First-principles data

Crystal	Symmetry	Functional	V/N [Å³ per atom]	experimental value
Sc5O2N3	No. 166	r2SCAN	11.2	-
Hg3Cd2Be5Te10	Pna21	r2SCAN+rVV10	27.7	-
LiMgFeCr2NbO8	C2/m	r2SCAN	10.8	-
CuAl5TeS7	P-3m1	r2SCAN+rVV10	20.7	-
Cs3AuO	Pnma	r2SCAN	37.5	Cs3AuO (P63/mmc): volume 37.49 Å³/atom (diffraction)
chalcopyrite magnesium silicon phosphide	No. 122	r2SCAN	20.8	volume 20.65 Å³/atom (diffraction)
Ba3SiTeSe4	No. 140	r2SCAN	32.3	-
yttrium sesquiselenide	No. 62	r2SCAN+rVV10	24.4	-
Ag15Hg2Al15O32	No. 8	r2SCAN	11.3	-
MgCoGa	No. 129	r2SCAN	14.9	-
W2ReFeB3	No. 63	r2SCAN	10.2	-
La3SbN	Cmcm	r2SCAN	27.2	-
Ba7SiO4(BO3)3Br	No. 186	r2SCAN+rVV10	16.1	volume 16.14 Å³/atom (296 K, diffraction)
NaZnSiO2(BO3)	No. 79	r2SCAN	13.4	-
LiLaNi	No. 62	PBEsol	19.6	-
CaGe38TcTe8Se32	P1	r2SCAN	25.9	-